compound, symmetry, system, theory, remark, result, experiment
double perovskite NbLa₂LiO₆, -, under uniaxial strain of +0.5% in the [001] direction, DFT (PBEsol), -, electron effective mass 2.05 m₀, -
Pt₉CrTi₂, P4/mmm, -2% (110) biaxial strain, r2SCAN meta-GGA, -, net magnetic moment μ 0.29 Bohr magnetons per atom, -
SiC₂N₄, Pn3̄m, +2% (001) biaxial strain, vdW-DF2, doubtful, hole effective mass mh* harmonically averaged over directions 0.928 m₀, -
NbTiMoS6, P3m1, +1% biaxial strain in the (0001) plane, optB86b-vdW, "doubtful: the average over energy may be far from the value at the Fermi level itself, and can even change the other way", DOS within ~0.2 eV of EF 0.504 states/eV per atom, -
Zr₂HfSe₆, P3̄1c, "under biaxial strain of +2% in the (0001) plane, other dimensions fixed", r2SCAN+D3(BJ), -, calculated minimum direct band gap 1.335 eV, -
CoMnGe, I4mm, -, DFT (PBEsol), -, density ρ 8.874 g/cm^3; average nearest-neighbour interatomic distance 2.439 Å; unit cell dimension a 2.815 Å; average nearest-neighbor distance at the 14-coordinate Mn site 2.649 Å, -
ZrHf₂Sr₂O₈, C2/m, -, DFT (PBEsol), -, formation energy -3.46 eV/atom, -
YTiVIr2, I-4m2, -, DFT (PBEsol), -, stiffness matrix element C33 246.3 GPa; stiffness matrix element C44 47.80 GPa; Poisson's ratio νH in the Hill approximation 0.361; vL (polycrystal) 4.802 km s⁻¹; transverse elastic wave velocity in the polycrystal 2.236 km s⁻¹; Debye temperature from elastic constants 285.4 K, -
Ir₃Ce, R3̄m, under uniaxial strain of -0.8% in the [112̄0] direction, DFT (PBEsol), -, V/N 17.4 Å³ per atom, unstrained Ir3Ce (R-3m): volume 17.65 Å³/atom (diffraction)
MnNdOTe₂, C2/m, -, PET-OMat-S (machine-learned potential), -, softest optical mode frequency at q = 0 (negative if unstable) 45.04 cm⁻¹, -
Na2AgPd3Al4, P-4m2, -, revTPSS, -, DOS within ~0.2 eV of EF 0.377 states/eV per atom, -
Pd₅NbSi, P4/mmm, -, r2SCAN meta-GGA, -, V/N 15.3 Å³ per atom, -
CoGe₂, I4/mcm, -, HSE06 hybrid DFT, -, V/N 13.4 Å³ per atom, -
PtPdAgGa, P4mm, -, HSE06 hybrid DFT, -, formation energy -0.56 eV/atom, -
InFeMn₆O₂, Fm3̄m, -1.2% (001) biaxial strain, HSE06 hybrid DFT, -, highest spin moment of any atom 4.092 μB, -
GaAlAu₂O₄, R3̄m, -, r2SCAN meta-GGA, -, formation energy -1.70 eV/atom, -